Compound & Space group & Case & Method & Remark & Result & expt. \\
\hline
CrZrSnO6 & P42nm & - & r2SCAN+U & - & root-mean-square displacement of chromium along the c axis at 298 K 0.052 angstrom; r.m.s. amplitude of thermal vibration of Cr transverse to the c-axis at T = 298 K 0.061 angstrom; root-mean-square displacement of zirconium along the c axis at 298 K 0.058 angstrom; r.m.s. amplitude of thermal vibration of Zr transverse to the c-axis at T = 298 K 0.074 angstrom; root-mean-square displacement of tin along the c axis at 298 K 0.052 angstrom; r.m.s. amplitude of thermal vibration of Sn transverse to the c-axis at T = 298 K 0.061 angstrom & - \\
Hg$_{2}$Ge$_{2}$AsP$_{3}$ & C2, #5 & at 300 K & r²SCAN & - & frequency below which phonons contribute 50% of κ$_{L}$ 26 1/cm; frequency below which phonons contribute 90% of κ$_{L}$ 118 1/cm & - \\
ScY$_{7}$O$_{12}$ & C2/c, #15 & - & r²SCAN & - & phonon free energy at 50 K 61 meV/atom; phonon free energy at 100 K 59 meV/atom; phonon free energy at 200 K 51 meV/atom; phonon free energy at 298 K 35 meV/atom; phonon free energy at 600 K -52 meV/atom; phonon free energy at 1000 K -223 meV/atom & - \\
NH$_{4}$WCl$_{6}$ & C2/c, #15 & - & r2SCAN+U+rVV10 & has imaginary modes & phonon ω$_{min}$ (imaginary modes negative) -189 1/cm; maximum phonon frequency 3460 1/cm; highest Γ-point LO phonon wavenumber 3460 1/cm & - \\
ZnMgSi$_{2}$P$_{4}$ & I$\bar{4}$, #82 & at 300 K & r²SCAN & - & cubic force at classical thermal amplitudes (% of harmonic) 16; four-phonon percentage of the total scattering rate of heat-carrying phonons 6; percent of lattice heat conduction due to interband phonon tunneling 1 & - \\
SnHgCu$_{2}$Te$_{3}$S & Cm, #8 & - & r2SCAN + spin-orbit coupling & The undoped crystal's own electrons and holes change the coefficient by 10 μV/K or more up to 10²⁰ per cm³ at 300 K, up to 10²⁰ at 600 K and up to 10²⁰ at 900 K, and the second set's often at heavier doping and lower temperature too. Those values, of which some even have their sign reversed, hang on the overlap, and on giving electrons and holes the same relaxation time. r2SCAN can close a real gap. HSE06 gives these bands a gap of 0.25 eV & 300 K conductivity-to-relaxation-time ratio (undoped) 4.5 ×10¹⁸ per Ω m s; 600 K conductivity-to-relaxation-time ratio (undoped) 6.1 ×10¹⁸ per Ω m s; 900 K conductivity-to-relaxation-time ratio (undoped) 8.9 ×10¹⁸ per Ω m s & - \\
AlB2-type titanium diboride & P6/mmm, #191 & - & r²SCAN & - & free-carrier plasma frequency 3.8 eV; r.m.s. band velocity at the Fermi level 0.59 ×10⁶ m/s; logarithmic average phonon frequency ω$_{log}$ 52 meV; Allen–Dynes root-mean-square phonon frequency ω$_{2}$ 64 meV; electron-phonon coupling constant λ times mean square phonon energy 490 meV²; phonon energy ħω where cumulative λ(ω) reaches λ/2 42 meV & - \\
ZnCa$_{3}$O$_{4}$ & Cmmm, #65 & conduction-band electrons & HSE06 + spin-orbit coupling & - & Seebeck coefficient at 600 K and a carrier concentration of 1e+18 cm⁻³ -452 uV/K; Seebeck coefficient at 600 K and a carrier concentration of 1e+19 cm⁻³ -258 uV/K; Seebeck coefficient at 600 K and a carrier concentration of 1e+20 cm⁻³ -97 uV/K & - \\
LaCN$_{2}$Cl & P2$_{1}$/m, #11 & - & r²SCAN & - & ε$_{inf}$ 4.41; ionic dielectric constant 9.37; RI 2.10; Δn 0.411; below-gap reflectance 0.126; α$_{el}$ 10.2 Å³ per formula unit & - \\
SiSeS & P2$_{1}$/c, #14 & free holes & HSE06 + spin-orbit coupling & - & Seebeck coefficient at 600 K and a carrier concentration of 1e+18 cm⁻³ 799 uV/K; Seebeck coefficient at 600 K and a carrier concentration of 1e+19 cm⁻³ 600 uV/K; Seebeck coefficient at 600 K and a carrier concentration of 1e+20 cm⁻³ 402 uV/K; Seebeck coefficient at 600 K and a carrier concentration of 1e+21 cm⁻³ 203 uV/K & - \\
trizinc dinitride & Ia$\bar{3}$, #206 & - & r²SCAN & - & Zn RMS displacement per axis at 0 K 0.044 angstrom; N RMS displacement per axis at 0 K 0.055 angstrom & - \\
ZnCa$_{3}$Ge$_{5}$O$_{14}$ & P321, #150 & - & r²SCAN & - & percent change in lattice parameter a per 1% change in volume 0.41; linear strain along c (%) per 1% increase in volume 0.17 & - \\
hcp hafnium metal & P6$_{3}$/mmc, #194 & - & r²SCAN & - & maximum phonon frequency 160 1/cm; mean phonon frequency 107 1/cm; Debye temperature from the mean phonon frequency 205 K; largest gap in the vibrational density of states (VDOS) 0 1/cm; phonon zero-point energy E$_{ZP}$ 19.8 meV/atom; specific heat capacity at constant volume c$_{V}$ (T = 298 K) 0.136 J/g·K & Debye temperature = 252 K (99.96% purity) \\
CrTmTeO$_{6}$ & P$\bar{3}$1c, #163 & at 600 K & r2SCAN+U & - & frequency below which phonons contribute 50% of κ$_{L}$ 70 1/cm; frequency below which phonons contribute 90% of κ$_{L}$ 249 1/cm & - \\
lutetium scandium oxide & P6$_{3}$cm, #185 & - & r²SCAN & - & largest component of the Pockels tensor 1.96 pm/V; (n³r)_max 17.0 pm/V; highest n³r normalized by the relative permittivity in the field direction 0.86 pm/V & - \\
Y3GaO6 & Cmc21 & - & r²SCAN & - & thermal expansion coefficient along the a axis at 300 K 8.7 10⁻⁶/K; thermal expansion coefficient along the b axis at 300 K 9.2 10⁻⁶/K; α$_{c}$(300 K) 6.4 10⁻⁶/K & linear thermal expansion coefficient = 10.7 10⁻⁶/K (polycrystal, 69.98% dense, 295 to 1273 K, dilatometry) \\
clinobarylite (Be$_{2}$BaSi$_{2}$O$_{7}$) & - & at 600 K & r²SCAN & - & intragrain lattice thermal conductivity along a for a grain size of 100 nm 2.6 W/(m·K); intragranular κ$_{lat}$ along the b axis (grain size 100 nm) 2.8 W/(m·K); phonon thermal conductivity in the c direction inside one 100 nm grain 2.9 W/(m·K) & - \\
Ga$_{2}$ZnTe$_{3}$S & P1, #1 & free holes & HSE06 + spin-orbit coupling & - & Seebeck coefficient at 300 K and a carrier concentration of 1e+18 cm⁻³ 414 uV/K; Seebeck coefficient at 300 K and a carrier concentration of 1e+19 cm⁻³ 227 uV/K; Seebeck coefficient at 300 K and a carrier concentration of 1e+20 cm⁻³ 98 uV/K; Seebeck coefficient at 300 K and a carrier concentration of 1e+21 cm⁻³ 53 uV/K & - \\
LiBa2Fe2N3 & C2/c & - & r2SCAN and HSE06 & - & total (electronic + ionic) dielectric constant 16.9 & - \\
In2GaAs3 & I-4m2 & - & r2SCAN+rVV10 & - & phonon free energy at 50 K 28 meV/atom; phonon free energy at 100 K 23 meV/atom; phonon free energy at 200 K 2 meV/atom; phonon free energy at 298 K -31 meV/atom; phonon free energy at 600 K -174 meV/atom; phonon free energy at 1000 K -424 meV/atom & - \\
tetraindium triselenide & Pnnm, #58 & free holes & r2SCAN + spin-orbit coupling & The undoped crystal's own electrons and holes change the coefficient by 10 μV/K or more up to 10¹⁸ per cm³ at 600 K and up to 10¹⁹ at 900 K, and the second set's often at heavier doping and lower temperature too. Those values, of which some even have their sign reversed, hang on the gap, and on giving electrons and holes the same relaxation time. r2SCAN usually makes a gap too narrow. HSE06 gives these bands a gap of 0.59 eV & Seebeck coefficient at 900 K and a carrier concentration of 1e+18 cm⁻³ -79 uV/K; Seebeck coefficient at 900 K and a carrier concentration of 1e+19 cm⁻³ 260 uV/K; Seebeck coefficient at 900 K and a carrier concentration of 1e+20 cm⁻³ 159 uV/K; Seebeck coefficient at 900 K and a carrier concentration of 1e+21 cm⁻³ 76 uV/K & - \\
PbCl2-type BaBrCl & Pnma & - & r2SCAN+rVV10 & - & Cl a-axis RMS displacement at 298 K 0.159 angstrom; rms vibrational amplitude of Cl in the b direction at 298 K 0.170 angstrom; root-mean-square displacement of chlorine along the c axis at 298 K 0.176 angstrom & - \\
TbCuB5O10 & Ibam & - & r²SCAN & - & B–O nearest-neighbor distance 1.34 angstrom; Cu–O nearest-neighbor distance 1.97 angstrom; Tb–O nearest-neighbor distance 2.27 angstrom & - \\
TlSm$_{3}$C & Pm$\bar{3}$m, #221 & free holes & r2SCAN + spin-orbit coupling & The undoped crystal's own electrons and holes change the coefficient by 10 μV/K or more up to 10²⁰ per cm³ at 300 K, up to 10²¹ at 600 K and up to 10²¹ at 900 K, and the second set's often at heavier doping and lower temperature too. Those values hang on the overlap, and on giving electrons and holes the same relaxation time. r2SCAN can close a real gap. In the DFT code and without spin-orbit coupling, HSE06 gives these bands no gap & Seebeck coefficient at 900 K and a carrier concentration of 1e+18 cm⁻³ 10 uV/K; Seebeck coefficient at 900 K and a carrier concentration of 1e+19 cm⁻³ 10 uV/K; Seebeck coefficient at 900 K and a carrier concentration of 1e+20 cm⁻³ 18 uV/K; Seebeck coefficient at 900 K and a carrier concentration of 1e+21 cm⁻³ 73 uV/K & - \\